Computed values

compound; symmetry; system; functional; remark; result; observed
Ge4H; -; sheet, with Cl for the outermost H; HSE06; -; ionization potential 6.29 eV; -
ordered AlTe0.5Se0.5; -; 2D slab; HSE06@PBE; -; calculated Eg 2.49 eV; -
In2GaAs3; I-4m2; (100) surface, 8.4 Å film; HSEsol; -; calculated Eg 1.50 eV; -
Lu2Pd2Pb; P4/mbm; (100) surface, 7.7 Å film; PET-OMat-S (machine-learned potential); -; surface formation energy 0.96 J/m2; -
1T-platinum(IV) selenide; -; 2D slab, layer number N = 1; LDA; -; ionization potential 5.90 eV; -
elemental lithium; -; thin (0001)-oriented layer, t ≈ 10 Å, outermost Li atoms replaced with Sc; LDA; -; mean density of states in a window of roughly ±0.2 eV centred on EF 1.365 states/eV per atom; -
CoAuSi2; Pmn21; (100) surface, 3.5 Å film; GGA-PBEsol; doubtful; mean density of states in a window of roughly ±0.2 eV centred on EF 0.367 states/eV per atom; -
WC-type VN; P-6m2; (11-20) surface, 5.4 Å film; GGA-PBE; -; mean density of states in a window of roughly ±0.2 eV centred on EF 0.768 states/eV per atom; -
Bi3SbSe6; -; 2D slab; LDA; -; ionization potential 5.80 eV; -
(001) rubidium fluorosulfite surface; P2_1/m; thickness t = 20.4 Å; GGA-PBE; -; calculated Eg 4.05 eV; -
(001) elemental silicon surface; -; d_slab = 9.5 Å, hydrogen termination; LDA; -; ionization potential 5.17 eV; -
Ag2GeS3; Cmc2_1; -; MACE-MPA-0 (machine-learned potential); -; volume 23.2 Å^3/atom; volume 22.06 Å³/atom (diffraction)